Simulation summary

formula  symmetry  theory  result  experiment
Ag2S4O13  #5  DFT-HSE06  computed lowest direct bandgap 5.38 eV  -
stannite-type Cu2MnSnSe4  -  r²SCAN+rVV10  computed lowest direct bandgap 0.16 eV  Cu2MnSnSe4 (kesterite, I-4): band gap 0.88 eV (direct)
Cu4Hf3O8  R-3m  DFT-HSE06  computed lowest direct bandgap 3.23 eV  -
SrFe2O4  P6322  r²SCAN+U  computed lowest direct bandgap 3.55 eV  -
Bi2S3  P-3m1  r²SCANh  computed lowest direct bandgap 1.70 eV; computed E_g^SOC 1.05 eV; crystal density 6.23 g cm⁻³; decomposition energy (negative if stable) 33 meV/atom  Bi2S3 (Pnma): smallest direct gap 1.7 eV (electrodeposited film), band gap 1.3 eV (298 K); Bi2S3 (orthorhombic, Pnma): density 6.81 g/cm³
NaBiSe2  R-3m  DFT-HSE06  computed lowest direct bandgap 1.81 eV  -
Tl2PdSe2  #55  DFT-HSE06  computed lowest direct bandgap 0.84 eV  -
SrZrO3  #62  DFT-r2SCAN  computed lowest direct bandgap 4.30 eV  -
VO2  Cm  r²SCAN+U  computed lowest direct bandgap 0.20 eV  -
BaSrSiO4  P3m1  DFT-HSE06  computed lowest direct bandgap 5.92 eV  -
BeTe  #160  DFT-HSE06  computed lowest direct bandgap 3.74 eV  BeTe (F-43m): smallest direct gap 4.1 eV (298 K)
CsCa2Br5  #140  r²SCAN+rVV10  computed lowest direct bandgap 4.61 eV  -
MgBe(SO4)2  C2  DFT-HSE06  computed lowest direct bandgap 8.14 eV  -
Rb2TiI2Br4  #139  r²SCAN+rVV10  computed lowest direct bandgap 1.34 eV  -
antifluorite Ca2Si  -  HSE06+D3  computed lowest direct bandgap 0.99 eV; crystal density 2.05 g cm⁻³  Ca2Si (PbCl2 type, Pnma): density 2.17 g/cm³; Ca2Si (Pnma): band gap 0.9 eV (298 K, from conductivity slope or optical absorption edge, not stated which)
Ba2TiSnO6  Fm-3m  r²SCANh  computed lowest direct bandgap 4.41 eV; computed E_g^SOC 4.35 eV; crystal density 6.72 g cm⁻³; decomposition energy (negative if stable) -2 meV/atom  -
magnesite (MgCO3)  -  DFT-HSE06  computed lowest direct bandgap 7.77 eV; crystal density 3.00 g cm⁻³; decomposition energy (negative if stable) -124 meV/atom  density 3 g/cm³ (magnesite, specific gravity)
Y2ZnSe4 spinel  -  HSE06+D3  computed lowest direct bandgap 1.02 eV; crystal density 5.13 g cm⁻³; decomposition energy (negative if stable) 80 meV/atom  -
beta-Cu2HgI4  -  DFT-HSE06  computed lowest direct bandgap 1.78 eV; computed E_g^SOC 1.53 eV  Cu2HgI4 (I-42m): band gap 1.96 eV (film, optical measurement)
Fe8Ge3O16  #8  r²SCAN+U  computed lowest direct bandgap 1.13 eV  -
Cs2Pt  #62  DFT-PBE  computed lowest direct bandgap 1.74 eV  -
LaSeS  C2/m  DFT-HSE06  computed lowest direct bandgap 2.43 eV  -
Bi2O2S  #139  DFT-HSE06  computed lowest direct bandgap 2.30 eV  -
brownmillerite Sr2MnAlO5  -  DFT-HSE06  computed lowest direct bandgap 3.04 eV; crystal density 4.78 g cm⁻³  -
NaB2CN  #51  DFT-r2SCAN  computed lowest direct bandgap 1.79 eV  -
TlInTeSe  #8  DFT-HSE06  computed lowest direct bandgap 2.00 eV  -
Na3OCl  #221  DFT-HSE06  computed lowest direct bandgap 3.54 eV; crystal density 2.22 g cm⁻³; decomposition energy (negative if stable) -4 meV/atom  -
SrLuCuS3  Cmcm  HSEsol  computed lowest direct bandgap 2.40 eV; crystal density 5.70 g cm⁻³; decomposition energy (negative if stable) -49 meV/atom  -
NaLaO2  R-3m  DFT-HSE06  computed lowest direct bandgap 5.86 eV  -
Bi3InTe6  R3m  DFT-HSE06  computed lowest direct bandgap 0.94 eV  -
RbMnF4  P21/c  DFT-r2SCAN  computed lowest direct bandgap 1.70 eV  -
Li2GeO3  #36  DFT-HSE06  computed lowest direct bandgap 5.78 eV; crystal density 3.50 g cm⁻³; decomposition energy (negative if stable) -37 meV/atom  optical gap 6.0 eV, density 3.5 g/cm³ (single crystal, 293 K, ultrasonic velocity)